| formula | symmetry | system | theory | remark | largest spin moment on one atom [μB] | observed |
|---|---|---|---|---|---|---|
| ZnMnIn2F6 | Fm-3m | uniaxially strained by -1% along [110] | DFT-HSE06 | - | 4.445 | - |
| SrOsF6 | R-3 | on the lattice of BaOsF6 | r2SCAN-L | - | 1.568 | - |
| MnNa2F4 | Fmmm | - | mBJ | - | 4.629 | - |
| Ni7V | P-6m2 | at the lattice parameters of HfNi7 | rVV10 | - | 0.100 | - |
| MnLaSbO6 | P312 | under biaxial strain of -2% in the (0001) plane | mBEEF | - | 2.776 | - |
| IrSr2O4 | P4/mmm | - | DFT-HSE06 | - | 1.764 | IrSr2O4 (tetragonal layered perovskite, I41/acd): ordered moment 0.208 μB (single crystal, for Ir, 4 K, single-crystal neutron diffraction) |
| MgMn4SeTe4 | R3m | - | HLE17 | - | 4.564 | - |
| U3O8 | Cmmm | under biaxial strain of +0.75% in the (010) plane | HISS | - | 0.853 | - |
| MnTiHfBa3O9 | P3m1 | - | DFT-r2SCAN | - | 2.803 | - |
| stannite-type CoCu2GeSe4 | - | - | DFT-HSE06 | not the ground state | 2.516 | - |
| double perovskite RuLa2LiO6 | - | uniaxially strained by +2% along [100] | TASK | - | 2.097 | unstrained RuLa2LiO6 (P21/c): ordered moment 2.2 μB (powder, for Ru, neutron diffraction) |
| CrCaH6 | R-3 | - | DFT-PBEsol | doubtful: two programs disagree under PBEsol | 1.980 | - |